SCAN predicts that ω-Ti has an average volume per atom of 17 Å3/atom. In the lab, Ti (P63/mmc) shows a volume of 17.66 Å³/atom (diffraction). GGA-PBEsol predicts that ordered In0.25Ga0.75P0.75As0.25 in #38 (-0.5% uniaxial strain along [001]) has an average volume per atom of 22 Å3/atom. r²SCAN predicts that MgLaPdSi2 in I-4m2 has an average volume per atom of 19 Å3/atom. PET-OMat-S (machine-learned potential) predicts that GaAl5P6 in P-4m2 (at 2 GPa) has an average volume per atom of 20 Å3/atom.